{"formula": "hexagonal WMoS4", "sg": "P-6m2", "case": "+5.4% [1-100]/[0001] shear strain", "xc": "PET-OMAD-S+D3(BJ) (machine-learned potential)", "strain energy [meV/atom]": 3.102, "tangential stress [GPa]": 0.701}
{"formula": "L12 Cu3Ag", "sg": "Pm-3m", "case": "(001) in-plane biaxial strain of +2%", "xc": "DFT-PBEsol", "lowest zone-center optical phonon frequency (negative if imaginary) [cm^-1]": 119.3}
{"formula": "rutile SnO2", "sg": "P42/mnm", "case": "+3% uniaxial strain along [001], other dimensions held", "xc": "rigid-ion Morse (force field)", "remark": "without LO-TO splitting", "highest optical phonon frequency at Γ [cm^-1]": 829, "experiment": "unstrained SnO2 (rutile, P42/mnm): highest zone-centre phonon 777 cm⁻¹ (single crystal, B2g mode)"}
{"formula": "trigonal In4PAs3", "sg": "P3m1", "xc": "DFT-PBE", "remark": "doubtful", "elastic modulus C44 [GPa]": 20.82, "ν (Hill average)": 0.305, "calculated Vickers hardness (empirical relation) [GPa]": 3.427, "polycrystalline P-wave velocity [km s⁻¹]": 3.963, "S-wave velocity of the polycrystalline material [km s⁻¹]": 2.100, "θ_D from elastic constants [K]": 227.9}
{"formula": "Li2TaNbO6", "sg": "R3", "case": "-0.5% biaxial strain in the (0001) plane", "xc": "PET-OMat-S+D3(BJ) (machine-learned potential)", "volume [Å3/atom]": 11.0}
{"formula": "aluminium nitride", "case": "freestanding sheet, +1.6% uniaxial strain along the shortest lattice vector, other dimensions fixed", "xc": "DFT-PBEsol", "average nearest-neighbour interatomic distance [Å]": 1.811, "height difference Δz between the highest and lowest atoms [Å]": 0.000, "shortest N–X distance (X in the first shell) [Å]": 1.811, "distance from nitrogen to the furthest atom in its first coordination sphere [Å]": 1.815}
{"formula": "monoclinic Al5P3As2", "sg": "Cm", "xc": "GFN1-xTB (tight binding)", "remark": "without LO-TO splitting", "highest optical phonon frequency at Γ [cm^-1]": 403}
{"formula": "hexagonal BaPtPb", "sg": "P-6m2", "xc": "DFT-PBEsol", "theoretical density [g cm⁻³]": 10.13, "average nearest-neighbour interatomic distance [Å]": 3.022, "a [Å]": 4.775, "lattice parameter c [Å]": 4.478, "average Pb-site bond length (3 nearest neighbors) [Å]": 2.757}
{"formula": "tetragonal CoGa3", "sg": "P42/mnm", "case": "[100] axis strained uniaxially by -1%", "xc": "SevenNet-l3i5 (machine-learned potential)", "volume [Å3/atom]": 16.0, "experiment": "unstrained CoGa3 (P42/mnm): volume 15.33 Å³/atom (diffraction)"}
{"formula": "orthorhombic Ge7Si", "sg": "Pmm2", "xc": "DFT-HSE06", "remark": "doubtful: the step to a band edge, which was taken from another method's bands, may not hold here", "calculated bandgap [eV]": 0.80}
{"formula": "rutile ruthenia", "case": "(001) in-plane biaxial strain of +2%", "xc": "DFT-PBEsol", "a [Å]": 4.555, "lattice parameter c [Å]": 3.046, "theoretical density [g cm⁻³]": 6.992, "average nearest-neighbour interatomic distance [Å]": 1.958, "shortest Ru–X distance (X in the first shell) [Å]": 1.958, "distance from ruthenium to the furthest atom in its first coordination sphere [Å]": 1.979, "experiment": "unstrained RuO2 (P42/mnm): density 7.06 g/cm³; unstrained RuO2 (tetragonal, P42/mnm): a = 4.491, c = 3.106 Å"}
{"formula": "hexagonal TaAl5", "sg": "P6322", "xc": "DFT-r2SCAN", "remark": "doubtful", "density of electronic states g(E) within roughly 0.4 eV on either side of the Fermi level [states/eV per atom]": 0.437}
{"formula": "LiAlBr4", "sg": "P-4m2", "xc": "r2SCAN+rVV10", "volume [Å3/atom]": 24.7}
{"formula": "PdCoNi6", "sg": "R-3m", "xc": "PET-OMat-S (machine-learned potential)", "volume [Å3/atom]": 11.5}
{"formula": "tetragonal GdNi2Si3", "sg": "I4/mmm", "xc": "PBE+U", "largest local magnetic moment (spin contribution) [μ_B]": 6.900}
{"formula": "trigonal Ga2AlP3", "sg": "P3m1", "case": "same cell size and shape as Ga2AlAs3", "xc": "B3LYP", "calculated minimum direct band gap [eV]": 2.280}
{"formula": "alpha-nickel sulphide", "sg": "P63/mmc", "xc": "DFT-r2SCAN", "theoretical density [g cm⁻³]": 5.727, "average nearest-neighbour interatomic distance [Å]": 2.363, "a [Å]": 3.413, "lattice parameter c [Å]": 5.216, "average Ni-site bond length (6 nearest neighbors) [Å]": 2.363, "experiment": "density 5.5 g/cm³ (NiAs type), a = 3.427, c = 5.311 Å (NiAs type)"}
{"formula": "rhombohedral perovskite potassium metaniobate", "xc": "DFT (LDA)", "calculated minimum direct band gap [eV]": 2.744}
{"formula": "tetragonal dicopper antimonide", "sg": "P4/nmm", "case": "(001) in-plane biaxial strain of -0.75%", "xc": "WC", "calculated bandgap [eV]": 0.00, "experiment": "unstrained Cu2Sb (P4/nmm): band gap 0 eV (a metal, no gap)"}
{"formula": "orthorhombic Au4PbGeP4", "sg": "Amm2", "case": "(010) in-plane biaxial strain of +2.25%", "xc": "DFT-PBE", "volume [Å3/atom]": 21.6}
{"formula": "monoclinic CuSb2VO6", "sg": "P21/c", "xc": "PBE+U", "a [Å]": 5.441, "length of lattice vector b [Å]": 8.070, "lattice parameter c [Å]": 8.775, "β (conventional cell) [deg]": 127.7}
{"formula": "tetragonal Lu2AsPO8", "sg": "I-4m2", "case": "(100) in-plane biaxial strain of -1.6%", "xc": "DFT-PBE", "calculated minimum direct band gap [eV]": 4.454}
{"formula": "monoclinic Ca5CdO6", "sg": "Cm", "xc": "MACE-MPA-0 (machine-learned potential)", "formation energy [eV per atom]": -2.72}
{"formula": "hexagonal SnGe", "sg": "P63mc", "xc": "rev-vdW-DF2", "polycrystalline shear modulus in the Voigt-Reuss-Hill approximation [GPa]": 27.37, "Young's modulus E in the Hill approximation [GPa]": 67.96, "elastic modulus C11 [GPa]": 84.10, "elastic modulus C12 [GPa]": 28.13, "elastic modulus C13 [GPa]": 17.87, "elastic modulus C33 [GPa]": 98.60}
{"formula": "Ti3Co3Ge2Si", "sg": "P-6", "xc": "MACE-MPA-0 (machine-learned potential)", "bulk elastic modulus [GPa]": 181}
{"formula": "Re2PtGa", "sg": "Pmmm", "case": "on the lattice of Mn2PtGa", "xc": "DFT-PBEsol", "average nearest-neighbour interatomic distance [Å]": 2.577, "average Re-site bond length (12 nearest neighbors) [Å]": 2.676}
{"formula": "trigonal Mo2S3Se", "sg": "P3m1", "case": "[1-100] axis strained uniaxially by +3.6%", "xc": "PBE+D3(BJ)", "⟨ε_⊥⟩ [%]": -0.628}
{"formula": "InGaO3", "sg": "R3c", "case": "+4.5% uniaxial strain along [0001], other dimensions held", "xc": "MACE-MPA-0 (machine-learned potential)", "lowest zone-center optical phonon frequency (negative if imaginary) [cm^-1]": 115.0}
{"formula": "tetragonal SnMgO2", "sg": "P4mm", "xc": "PBE+D3(BJ)", "theoretical density [g cm⁻³]": 4.262, "average nearest-neighbour interatomic distance [Å]": 2.054, "a [Å]": 3.854, "lattice parameter c [Å]": 4.590, "average Mg-site bond length (4 nearest neighbors) [Å]": 2.002}
{"formula": "WSeTe", "case": "sheet", "xc": "DFT-PBEsol", "density of electronic states g(E) within roughly 0.2 eV on either side of the Fermi level [states/eV per atom]": 0.259}
{"formula": "trigonal Cd5HgS3Se3", "sg": "P3m1", "xc": "DFT-r2SCAN", "elastic modulus C13 [GPa]": 39.61, "elastic modulus C33 [GPa]": 87.44, "elastic modulus C44 [GPa]": 13.50, "ν (Hill average)": 0.370, "polycrystalline P-wave velocity [km s⁻¹]": 3.699, "S-wave velocity of the polycrystalline material [km s⁻¹]": 1.680}
{"formula": "tetragonal potassium hexabromostannate(IV)", "sg": "P4/mnc", "xc": "PBE+D3(BJ)", "hole eff. mass (directional harmonic avg.) [m₀]": 1.258}